DFT results

| Formula | Symmetry | Case | Method | Volume [Å³/atom] | observed |
|---|---|---|---|---|---|
| rhombohedral Bi3Mg4K | R-3m, no. 166 | - | r²SCAN+D3(BJ) | 31.3 | - |
| monoclinic Ti2Lu2O7 | C2/m, no. 12 | - | r2SCAN | 14.2 | - |
| tetragonal Au3RhHf2 | P4mm, no. 99 | +1% strain applied along the [110] axis | HISS | 17.8 | - |
| tetragonal Al3CuPt2 | P4/mmm, no. 123 | - | HISS | 13.9 | - |
| tetragonal Al2SiTe | I-42d, no. 122 | - | PBEsol | 26.2 | - |
| tetragonal GaAlP2 | P-4m2, no. 115 | m/n superlattice, m = 1, n = 1 | PET-OMat-S+D3(BJ) (machine-learned potential) | 20.2 | - |
| orthorhombic Co2VTa3 | Fmm2, no. 42 | - | PBEsol | 14.4 | - |
| rhombohedral SnSb2Te4 | R-3m, no. 166 | - | LDA | 31.1 | volume = 31.94 Å³/atom (diffraction) |
| tetragonal AgLaSr2F8 | I4/mmm, no. 139 | - | WC | 15.9 | - |
| Au4Mg3In5 | P-43m | - | rev-vdW-DF2 | 23.3 | - |
| monoclinic AlLaSe2 | P21, no. 4 | - | PBE0 | 24.8 | - |
| monoclinic CdZn3STe3 | Cm, no. 8 | - | PBEsol | 26.9 | - |